r²SCAN gives TiVN₂ [R-3m, rhombohedral] a magnetic moment of 0.00 μB per atom.
r²SCAN gives Pt₇AgSb₂ [I4/mmm, tetragonal] a magnetic moment of 0.00 μB per atom.
r²SCAN predicts that HfVSi [P4/nmm] has a magnetic moment of 0.00 μB per atom.
r²SCAN predicts that Cs₂Gd₄Cu₄S₉ [C2/m, monoclinic] has a magnetic moment of 0.00 μB per atom.
r²SCAN gives pyrochlore Lu₂V₂O₇ [Fd-3m, cubic] a magnetic moment of 0.18 μB per atom. Experimentally, Lu2V2O7 (Fd-3m) has a net moment of 0.176 μB/atom (at 5 K, by magnetisation measurements, on a polycrystal).
r²SCAN gives NbPd6In [P4/mmm] a magnetic moment of 0.00 μB per atom.
r²SCAN predicts that Ti₃O(PO₄)₃ [P2₁/m, monoclinic] has a magnetic moment of 0.00 μB per atom.
r²SCAN gives Sc₄PSe₃ [Cmmm, orthorhombic] a magnetic moment of 0.00 μB per atom.
PBEsol predicts that C40 CrSi₂ has a magnetic moment of 0.00 μB per atom.
HSE06 gives ordered InAs₀.₅P₀.₅ [P-4m2, tetragonal] a magnetic moment of 0.00 μB per atom.
r2SCAN+rVV10 predicts that Li4CdIn3 [Im-3m] has a magnetic moment of 0.00 μB per atom.
optB86b-vdW predicts that Ta₃Te₂ [I4/mmm, tetragonal] has a magnetic moment of 0.00 μB per atom.